First-principles data

With BLYP, we obtain for C15 CaAl2 a cell volume per atom of 22.2 Å^3/atom. When it is measured, the volume is 21.49 Å³/atom (diffraction).
With B3LYP, we obtain for α-ThSi2-type lanthanum disilicide in I4_1/amd, tetragonal a cell volume per atom of 22.8 Å^3/atom.
Calculations on D024 TiPd3 in P6_3/mmc, hexagonal with PBEsol yield a cell volume per atom of 14.5 Å^3/atom. Experiment gives TiPd3 (Pm-3m) a volume of 13.94 Å³/atom (diffraction).
Calculations on LiCu3TiS4 in P-43m with vdW-DF3-opt2 yield a cell volume per atom of 18.0 Å^3/atom.
Calculations on cubic yttrium hexaboride in Pm-3m, cubic with HSE06+D3 yield a cell volume per atom of 9.5 Å^3/atom.
Calculations on rock salt ytterbium monoselenide in Fm-3m, cubic with B3LYP yield a cell volume per atom of 27.6 Å^3/atom. When it is measured, the volume is 22.67 Å³/atom (diffraction).
With LDA, we obtain for CaZn2 in Imma a cell volume per atom of 19.1 Å^3/atom.
Calculations on orthorhombic Ba5(BO3)3F in Pnma, orthorhombic with r2SCAN yield a cell volume per atom of 16.4 Å^3/atom. Experiment gives it a volume of 16.12 Å³/atom (293 K, diffraction).
With PET-OMat (a learned potential that was trained on PBE), at its own relaxed structure and not DFT's, we obtain for LBO (lithium triborate) in Pna2_1, orthorhombic a cell volume per atom of 9.2 Å^3/atom. In the lab, it shows a volume of 9.06 Å³/atom (298 K, diffraction).
Calculations on Co2Si in Pnma with PBEsol yield a cell volume per atom of 10.2 Å^3/atom. In the lab, it shows a volume of 10.89 Å³/atom (diffraction).
With AM05, we obtain for tetragonal mercurous fluoride in I4/mmm, tetragonal a cell volume per atom of 19.5 Å^3/atom. Measurements on it find a volume of 18.25 Å³/atom (diffraction).
With HSEsol, we obtain for cubic potassium hexaboride in Pm-3m, cubic a cell volume per atom of 10.5 Å^3/atom.
With rev-vdW-DF2, we obtain for monoclinic AuTeI in P2_1/c, monoclinic a cell volume per atom of 32.8 Å^3/atom. In experiments on AuTeI (P21/c), the volume is 32.36 Å³/atom (diffraction).
With revPBE, we obtain for orthorhombic CsCu2I3 in Cmcm, orthorhombic a cell volume per atom of 41.9 Å^3/atom. Experiment gives CsCu2I3 (Cmcm) a volume of 35.30 Å³/atom (diffraction).
With r2SCAN0, we obtain for cubic rubidium calcium fluoride a cell volume per atom of 17.4 Å^3/atom. In the lab, it shows a volume of 17.56 Å³/atom (diffraction).
Calculations on zinc blende boron phosphide in F-43m, cubic with PET-OMat (a learned potential that was trained on PBE), at its own relaxed structure and not DFT's yield a cell volume per atom of 11.7 Å^3/atom. In the lab, it shows a volume of 11.68 Å³/atom (diffraction).